First-principles data

| Compound | Symmetry | Case | Theory | Result | expt. |
|---|---|---|---|---|---|
| Y3CF5 | P-62m | at 2 GPa | DFT-r2SCAN | lattice constant a 6.487 Å; lattice constant c 3.467 Å; ρ 4.913 g/cc; mean nearest-neighbour distance 2.272 Å; distance from yttrium to the closest atom in its first coordination shell 2.213 Å; longest Y–neighbour distance in the first coordination sphere 2.284 Å | - |
| Bi$_4$Mn$_2$MgCa | Pmm2, orthorhombic | - | DFT-PBEsol | lattice constant a 4.432 Å; cell parameter along the b axis 4.435 Å; lattice constant c 10.15 Å; ρ 8.411 g/cc; mean nearest-neighbour distance 2.981 Å; distance from magnesium to the closest atom in its first coordination shell 3.196 Å | - |
| NbFeSe$_4$ | P$\bar{6}$m2, hexagonal | biaxial ε$_∥$ = -1.2%, (0001) plane | rev-vdW-DF2 | lattice constant a 3.351 Å; lattice constant c 12.30 Å; ρ 6.450 g/cc; mean nearest-neighbour distance 2.502 Å; distance from iron to the closest atom in its first coordination shell 2.416 Å; longest Fe–neighbour distance in the first coordination sphere 2.416 Å | - |
| Mo$_5$B$_2$Si | I4/mcm, tetragonal | - | DFT-PBEsol | lattice constant a 6.001 Å; lattice constant c 11.03 Å; ρ 8.854 g/cc; mean nearest-neighbour distance 2.291 Å | a = 6.027, c = 11.067 Å, density 8.8 g/cm³ (T2, tetragonal D8) |
| Ta$_2$ScYO$_8$ | P2, monoclinic | biaxial ε$_∥$ = +0.5%, (001) plane | DFT-PBEsol | lattice constant a 4.986 Å; cell parameter along the b axis 5.679 Å; lattice constant c 5.158 Å; ρ 7.104 g/cc; mean nearest-neighbour distance 1.967 Å; distance from scandium to the closest atom in its first coordination shell 2.104 Å | - |
| NbTaLi$_2$O$_6$ | R$\bar{3}$, rhombohedral | at 4 GPa | DFT-PBE | lattice constant a 5.157 Å; lattice constant c 13.76 Å; ρ 6.033 g/cc; mean nearest-neighbour distance 1.970 Å; distance from oxygen to the closest atom in its first coordination shell 1.965 Å; longest O–neighbour distance in the first coordination sphere 1.990 Å | - |
| HgCs$_2$O$_2$ | I4/mmm, tetragonal | biaxial ε$_∥$ = -2%, (001) plane | DFT-PBE | lattice constant a 4.452 Å; lattice constant c 14.83 Å; ρ 5.631 g/cc; mean nearest-neighbour distance 2.391 Å; distance from oxygen to the closest atom in its first coordination shell 2.002 Å; longest O–neighbour distance in the first coordination sphere 2.002 Å | unstrained HgCs2O2 (I4/mmm): a = 4.35, c = 14.51 Å (diffraction) |
| MoW$_2$Zr | P2/m, monoclinic | at 10 GPa | DFT-PBE | lattice constant a 2.795 Å; cell parameter along the b axis 4.530 Å; lattice constant c 5.271 Å; ρ 14.05 g/cc; mean nearest-neighbour distance 2.730 Å; distance from zirconium to the closest atom in its first coordination shell 2.745 Å | - |
| Cd$_7$S$_6$Se | R3m, rhombohedral | biaxial ε$_∥$ = -1%, (0001) plane | DFT-PBE | lattice constant a 4.178 Å; lattice constant c 73.03 Å; ρ 4.774 g/cc; mean nearest-neighbour distance 2.569 Å; distance from cadmium to the closest atom in its first coordination shell 2.557 Å; longest Cd–neighbour distance in the first coordination sphere 2.673 Å | - |
| matlockite (PbFCl) | P4/nmm | at 6 GPa | DFT-PBEsol | lattice constant a 3.963 Å; lattice constant c 6.963 Å; ρ 7.947 g/cc; mean nearest-neighbour distance 2.641 Å; distance from chlorine to the closest atom in its first coordination shell 2.974 Å; longest Cl–neighbour distance in the first coordination sphere 3.446 Å | PbFCl (P4/nmm) at ambient pressure: a = 4.11, c = 7.246 Å; PbFCl (matlockite, P4/nmm) at ambient pressure: density 7.05 g/cm³ |
| Hf3Zr3CN5 | Cm | +2% uniaxial strain along [100] | DFT-PBE | lattice constant a 12.51 Å; cell parameter along the b axis 3.180 Å; lattice constant c 7.740 Å; ρ 10.12 g/cc; mean nearest-neighbour distance 2.275 Å; distance from nitrogen to the closest atom in its first coordination shell 2.270 Å | - |
| bct Sn | I4/mmm | - | DFT-PBEsol | lattice constant a 3.877 Å; lattice constant c 3.483 Å; ρ 7.530 g/cc; mean nearest-neighbour distance 3.248 Å | a = 3.182, c = 5.831 Å (diffraction); Sn (white tin (β, body-centred tetragonal), I41/amd): density 7.3 g/cm³ |
| Ta$_2$O$_5$ | Cmmm, orthorhombic | biaxial ε$_∥$ = +1%, (100) plane | DFT-r2SCAN | lattice constant a 3.818 Å; cell parameter along the b axis 13.19 Å; lattice constant c 3.903 Å; ρ 7.467 g/cc; mean nearest-neighbour distance 1.943 Å; distance from oxygen to the closest atom in its first coordination shell 1.909 Å | unstrained Ta2O5 (phase not stated): density 8.2 g/cm³ (given as specific gravity) |
| BAl$_3$N$_4$ | P$\bar{4}$3m, cubic | - | DFT (LDA) | lattice constant a 4.170 Å; ρ 3.384 g/cc; mean nearest-neighbour distance 1.725 Å | - |
| YCd2 | P6/mmm | +3% biaxial strain in the (11-20) plane | DFT-PBE | lattice constant a 5.022 Å; lattice constant c 3.604 Å; ρ 6.778 g/cc; mean nearest-neighbour distance 3.015 Å; distance from yttrium to the closest atom in its first coordination shell 3.353 Å; longest Y–neighbour distance in the first coordination sphere 3.604 Å | - |
| GeSi$_3$O$_8$ | C2, monoclinic | biaxial ε$_∥$ = -1%, (001) plane | DFT-PBEsol | lattice constant a 7.010 Å; cell parameter along the b axis 7.002 Å; lattice constant c 6.970 Å; ρ 2.766 g/cc; mean nearest-neighbour distance 1.645 Å; distance from oxygen to the closest atom in its first coordination shell 1.630 Å | - |
| Ni15Al4Sn | P4/mmm | - | DFT-PBE | lattice constant a 3.603 Å; lattice constant c 17.86 Å | - |
| Ni$_5$CoIr$_2$Si$_8$ | Pm, monoclinic | biaxial ε$_∥$ = +1.5%, (001) plane | DFT-PBE | lattice constant a 5.339 Å; cell parameter along the b axis 3.389 Å; lattice constant c 11.52 Å; ρ 7.661 g/cc; mean nearest-neighbour distance 2.316 Å; distance from silicon to the closest atom in its first coordination shell 2.272 Å | - |
| thortveitite-type Mg$_2$As$_2$O$_7$ | - | -2% uniaxial deformation along [100] | DFT-PBE | lattice constant a 6.482 Å; cell parameter along the b axis 8.729 Å; lattice constant c 4.857 Å; ρ 3.845 g/cc; mean nearest-neighbour distance 1.777 Å; distance from arsenic to the closest atom in its first coordination shell 1.706 Å | Mg2As2O7 (C2/m): a = 6.567, b = 8.524, c = 4.739 Å (X-ray diffraction, on the paper's own axes); unstrained Mg2As2O7 (thortveitite type, C2/m): density 3.982 g/cm³ (directly measured density) |
| zinc blende CoN | - | -1.2% uniaxial deformation along [111] | DFT-PBE | lattice constant a 4.244 Å; ρ 6.338 g/cc; mean nearest-neighbour distance 1.829 Å; distance from cobalt to the closest atom in its first coordination shell 1.829 Å; longest Co–neighbour distance in the first coordination sphere 1.841 Å; avg. transverse strain ε$_T$ 0.467 % | unstrained CoN (zincblende, F-43m): a = 4.297 Å |
| Cu$_2$AgSb | P3m1, trigonal | +0.75% uniaxial deformation along [11$\bar{2}$0] | DFT-PBE | lattice constant a 4.345 Å; lattice constant c 12.89 Å; ρ 8.383 g/cc; mean nearest-neighbour distance 2.630 Å; distance from silver to the closest atom in its first coordination shell 2.539 Å; longest Ag–neighbour distance in the first coordination sphere 3.272 Å | - |
| Zn$_2$SeTe | R3m, rhombohedral | at 3 GPa | DFT-PBEsol | lattice constant a 4.078 Å; lattice constant c 19.98 Å; ρ 5.839 g/cc; mean nearest-neighbour distance 2.452 Å; avg. NN distance at the Zn site (4 neighbors) 2.500 Å | - |
| Ta2NbCo9 | P4/mmm | +1.5% uniaxial strain along [110] | DFT-PBE | lattice constant a 3.664 Å; lattice constant c 10.84 Å; ρ 11.24 g/cc; mean nearest-neighbour distance 2.570 Å; distance from niobium to the closest atom in its first coordination shell 2.570 Å; longest Nb–neighbour distance in the first coordination sphere 2.611 Å | - |
| Cu$_2$LiNaO$_4$ | P$\bar{1}$, triclinic | - | DFT-PBE | lattice constant a 3.441 Å; cell parameter along the b axis 5.173 Å; lattice constant c 5.248 Å; ρ 4.160 g/cc; mean nearest-neighbour distance 1.946 Å; distance from lithium to the closest atom in its first coordination shell 2.138 Å | - |